| Crystal | Space group | Case | Method | Remark | Result | measured |
|---|---|---|---|---|---|---|
| Fe₄Co₃Ni₉ intermetallic | No. 115 | - | DFT-HSE06 | - | formation energy -0.24 eV atom⁻¹ | - |
| strontium hafnium oxide (SrHfO₃) | No. 167 | neutral vacant strontium site (Va_Sr), 30-atom cell | DFT-r2SCAN | doubtful: the cell's symmetry or starting geometry may have kept it from a lower structure | computed largest spacing between adjacent energy levels near the Fermi level 4.420 eV; computed energy of the lowest unoccupied state relative to the highest occupied state 0.000 eV | undoped SrHfO3 (cubic perovskite, Pm-3m): band gap = 6.1 eV |
| europium vanadium oxide (EuVO₄) | - | film, in (001) orientation,, about 11 Å thick, with S for the outermost O | DFT-PBEsol | - | work function φ 5.14 eV | - |
| Au₄InBi intermetallic | No. 63 | - | DFT-PBEsol | doubtful: it relaxed to a cell whose proportions differ from the given one's by over 8% | density of states N(E) averaged over approximately E_F ± 0.4 eV 0.336 states/eV per atom | - |
| AgSbO₃ | No. 12 | - | DD-RSH-CAM | - | computed largest spacing between adjacent energy levels near the Fermi level 3.346 eV; computed energy of the lowest unoccupied state relative to the highest occupied state 3.346 eV | AgSbO3 (ilmenite, R-3): band gap = 2.5 eV (ceramic, 300 K, spectroscopic ellipsometry) |
| K3NO3 | I4cm | Sr substituting for K (6-fold site), 4.17% Sr | DFT-PBEsol | - | total spin moment m_s of the cell 1 Bohr magnetons; largest local magnetic moment (spin contribution) 0.070 Bohr magnetons | - |
| Mo₅Cr₄ intermetallic | No. 139 | - | r2SCAN+rVV10 | - | formation energy 0.21 eV atom⁻¹ | - |
| CuBS₂ | No. 122 | substitutional niobium on the copper site (Nb_Cu), 1 in 10 | DFT-r2SCAN | - | lattice constant a 5.007 angstrom; unit-cell parameter c 9.109 angstrom; average distance from the dopant site to its 4 nearest neighbors 2.348 angstrom; relative change in volume per atom 1.512 % | - |
| Ba₂Ca₃Ag₂ intermetallic | No. 12 | (001) surface, 8.8 Å film | rev-vdW-DF2 | - | γ_surf 0.53 J/m² | - |
| HgSbP | P3m1 | S substituting for Sb, 1 in 9 | DFT (LDA) | - | density of states N(E) averaged over approximately E_F ± 0.4 eV 0.344 states/eV per atom | - |
| WSi₂C₃ | No. 156 | - | DFT-PBEsol | - | density of states N(E) averaged over approximately E_F ± 0.4 eV 0.303 states/eV per atom | - |
| barium lanthanum copper oxide (BaLaCuO₄) | No. 107 | substitutional cadmium on the copper site (Cd_Cu), 1 in 5 | DFT-r2SCAN | doubtful: the average over energy may be far from the value at the Fermi level itself, and can even change the other way | density of states N(E) averaged over approximately E_F ± 0.4 eV 0.264 states/eV per atom | - |
| Ta₆Ru₅Rh intermetallic | No. 12 | (100) surface, 18.7 Å film | DFT-HSE06 | - | work function φ 4.60 eV | - |
| Sn₄Si₄C₃Ge₅ | No. 1 | substitutional bismuth on the germanium site (Bi_Ge) (site 1 of 5), 1 in 10 | DFT (LDA) | - | density of states N(E) averaged over approximately E_F ± 0.4 eV 0.157 states/eV per atom | - |
| MgCd4S3Se2 | R3m | (11-20) surface, 6.3 Å film | DFT-HSE06 | - | computed direct band gap 2.716 eV | - |
| yttrium copper telluride (Y₂Cu₂Te) | No. 187 | substitutional manganese on the copper site (Mn_Cu) (site 2 of 2), 5.56% Mn | DFT-HSE06 | - | density of states N(E) averaged over approximately E_F ± 0.4 eV 0.486 states/eV per atom; degree of spin polarisation around E_F -10.28 %; largest local magnetic moment (spin contribution) 4.285 Bohr magnetons | - |
| hafnium germanide (Hf₂Ge) | No. 140 | substitutional zirconium on the hafnium site (Zr_Hf), 1 in 16 | DFT-PBEsol | - | substitution energy E_sub -0.13 eV | - |
| Fe₂Pd₉Ni intermetallic | No. 123 | neutral vacant nickel site (Va_Ni), 48-atom cell, from the pure elements | DFT-PBEsol | - | defect formation enthalpy ΔH_f 1.13 eV | - |
| calcium gallium silicide (Ca₃Ga₃Si) | No. 2 | neutral vacant calcium site (Va_Ca) (8-fold site), 28-atom cell, from the pure elements | DFT-r2SCAN | - | defect formation enthalpy ΔH_f 2.27 eV | - |
| AlBN2 | P3m1 | neutral B vacancy, 36-atom cell | DFT-PBEsol | doubtful: the moment doesn't fit the electron count, so bands are partly filled on this k-mesh | total spin moment m_s of the cell 1.222 Bohr magnetons; largest local magnetic moment (spin contribution) 0.248 Bohr magnetons | - |
| scandium aluminum silicide (ScAl₂Si) | No. 119 | - | optB88-vdW | doubtful: it includes the strain energy of another functional's geometry | formation energy -0.38 eV atom⁻¹ | - |
| gadolinium indium oxide (GdInO₃) | No. 185 | substitutional gallium on the indium site (Ga_In), 1 in 6 | MACE-MPA-0 (machine-learned potential) | - | substitution energy E_sub -0.64 eV | - |
| laitakarite (Bi₄Se₃) | No. 166 | substitutional beryllium on the bismuth site (Be_Bi) (3-fold site), 1 in 16 | rVV10 | - | substitution energy E_sub 2.04 eV | - |
| RuRh₂Pd intermetallic | No. 123 | (110) surface, 5.7 Å film | DFT-PBEsol | - | work function φ 5.05 eV | - |